First-principles data

At the DFT-r2SCAN level, beta-silicon nitride shows a V/N of 10.4 Å³ per atom. When it is measured, the volume is 10.39 Å³/atom (150 K, diffraction).
According to r2SCAN+rVV10, thorium bismuth nitride (ThBi3N) [P21/m] has a V/N of 28.7 Å³ per atom.
At the DFT-r2SCAN level, silver bismuth fluoride (Ag5BiF8) [I-4m2] shows a V/N of 14.8 Å³ per atom.
At the r2SCAN+rVV10 level, mercury zinc beryllium telluride (HgZn2BeTe4) [P-42m] shows a V/N of 28.1 Å³ per atom.
According to r2SCAN+rVV10, NaLa3GeS3 [I4132] has a V/N of 26.9 Å³ per atom.
According to HSE06+D3, copper(I) vanadate [I-42m] has a V/N of 11.4 Å³ per atom.
At the DFT-r2SCAN level, iridium silicide (Ir4Si5) [P21/m] shows a V/N of 14.5 Å³ per atom.
At the DFT-r2SCAN level, Ca2HfZr2C3O2 [I4/mmm] shows a V/N of 13.3 Å³ per atom.
According to DFT-HSE06, Al2GeTe [I-42d] has a V/N of 26.8 Å³ per atom.
At the DFT-r2SCAN level, Rb3ScAs2 [Ibam] shows a V/N of 37.2 Å³ per atom.
At the vdW-DF3-opt2 level, Ga(OH)2F [C2] shows a V/N of 8.4 Å³ per atom.
According to DFT-r2SCAN, HfRh2Pt6 [P-31m] has a V/N of 15.4 Å³ per atom.
At the HSE06+D3 level, InSbO3 [Pnma] shows a V/N of 13.8 Å³ per atom.
At the r2SCANh level, Ti4Sn14IrSbO40 [P-1] shows a V/N of 11.6 Å³ per atom.
At the r2SCANh level, Sr16Bi7PdPtSc7O48 [P-1] shows a V/N of 13.5 Å³ per atom.
At the r2SCAN+rVV10 level, SiSe2 [Fdd2] shows a V/N of 27.5 Å³ per atom. Experiment gives SiSe2 (Ibam) a volume of 28.25 Å³/atom (diffraction).